Simulation summary

We ran GFN1-xTB (tight binding) on wurtzite gallium arsenide (#186) (+3% biaxial strain parallel to (11-20)) (remark: without LO-TO splitting) and found that its maximum zone-center phonon frequency (no LO-TO splitting) is 208 cm⁻¹. When GaAs (P63mc) is measured, the highest zone-centre phonon is 267 cm⁻¹ (nanostructure, Raman scattering at room temperature).